Mo3SSe4Te (Cm), -1.2% biaxial strain in the (100) plane | rVV10 | cell volume per atom 21.5 Å³ per atom
tetragonal ZrTaAu (P4/nmm, no. 129) | GGA-PBEsol | cell volume per atom 18.7 Å³ per atom
AlB2-type calcium disilicide (P6/mmm, no. 191) | GGA-PBEsol | cell volume per atom 19.8 Å³ per atom [lab value: CaSi2 (P-3m1): volume = 22.25 Å³/atom (diffraction)]
tetragonal hafnium silicate (I-4m2, no. 119) | r²SCAN | cell volume per atom 22.9 Å³ per atom [lab value: HfSiO4 (I41/amd): volume = 10.73 Å³/atom (diffraction)]
Ta4Pt (Fmmm) | HSE | cell volume per atom 17.4 Å³ per atom
SnSi7C8 (R3m) | GGA-PBEsol | cell volume per atom 11.0 Å³ per atom
AgCu2Sn (Amm2) | HSE | cell volume per atom 16.1 Å³ per atom
rhombohedral HgZnSe2 (R3m, no. 160) | Stillinger-Weber (force field) | cell volume per atom 25.3 Å³ per atom
triclinic copper metavanadate (P-1, no. 2) | GGA-PBEsol | cell volume per atom 12.7 Å³ per atom
NaCl-type scandium monosulfide, +1.2% uniaxial strain parallel to [110] | HSEsol | cell volume per atom 17.0 Å³ per atom [lab value: unstrained ScS (Fm-3m): volume = 17.23 Å³/atom (diffraction)]
CaSr3S4 (P4/mmm) | PET-OMAD-S (machine-learned potential) | cell volume per atom 25.6 Å³ per atom
Y3BiO (Pm-3m) | LDA | cell volume per atom 20.7 Å³ per atom
PtSnTe3S (P3m1), +1% uniaxial strain along [11-20] | rev-vdW-DF2 | cell volume per atom 26.8 Å³ per atom
rhombohedral Pb3Ge11 (R3m, no. 160) | PET-OMAD-S (machine-learned potential) | cell volume per atom 26.5 Å³ per atom
SnS (P3m1), +1.5% biaxial strain in the (0001) plane | LDA | cell volume per atom 25.1 Å³ per atom [lab value: unstrained SnS (Pnma): volume = 24.31 Å³/atom (diffraction)]
tetragonal InAlBi2 (I-42d, no. 122) | r2SCAN+SOC | cell volume per atom 35.5 Å³ per atom